Calculated properties

compound, space group, system, measured, theory, remark, result
α-GeSe, #62, "isolated sheet, 3 layers thick", "GeSe (Pnma): band gap 1.26 eV (nanostructure, 4 layers, diffuse reflectance)", HSE06@PBE, -, computed E_g 1.39 eV
Mg5ZnO6 (100), #12, thickness t = 19.0 Å, -, vdW-DF2, doubtful: it includes the strain energy of another functional's geometry, specific surface energy 0.90 J m⁻²
GeSb2Se2Te2, #160, "isolated sheet, 1 monolayer", -, HSE, -, computed lowest direct bandgap 0.813 eV
D019 NbCo3 (10-10), -, thickness t = 9.0 Å, -, PET-OMat-S (machine-learned potential), -, specific surface energy 2.47 J m⁻²
K2BiNbO6, Fm-3m, "Zr substituting for Bi, 1 in 4", -, RPBE, doubtful, total spin magnetic moment of the cell 0.000 μB; maximum spin magnetic moment on a single atom 0.000 μB
AgTa2Sb3, #115, "neutral Sb vacancy (5-fold site), 24 atoms per supercell, pure elements as reference", -, r²SCAN, -, ΔE_f 3.51 eV
TaNb, Pm-3m, -, "TaNb (alloy, Im-3m): Debye temperature 239 K (calorimetric, T³ term of normal-state heat capacity)", MACE-MPA-0 (machine-learned potential), -, elastic-constant Debye temperature T_D 163.7 K
MgO, -, "(110) surface slab, around 10 angstroms thick, outermost magnesium swapped out for zinc", -, GGA-PBEsol, -, average distance from each atom to its closest neighbor 2.061 angstrom; thickness between the outermost atoms 8.821 angstrom; distance from a substituent to the closest unsubstituted atom of the slab 2.053 angstrom